Simulation summary

Experiment gives unstrained SiO2 (C2221) a volume of 15.08 Å³/atom (diffraction). At the r2SCAN level, orthorhombic tridymite (SiO₂) (C222₁) (under uniaxial strain of +3% in the [010] direction) shows a volume of 15.2 Å³ per atom. At the SevenNet-0+D3(BJ) (machine-learned potential) level, B1 O4 Sb1 (I4̄) shows an elastic constant C44 of 25.83 GPa, a Poisson's ratio (Hill average) of 0.248, a longitudinal speed of sound in a polycrystal of 3.917 km/s, a transverse speed of sound in a polycrystal of 2.267 km/s and an elastic Debye temperature of 315.6 K. According to PBE, Fe3 Y1 (R3̄m) (-2.4% (0001) biaxial strain) has a volume of 14.6 Å³ per atom. At the PBE level, Co1 Ru1 (Pm3̄m) shows a net magnetic moment of 0.84 μB per atom.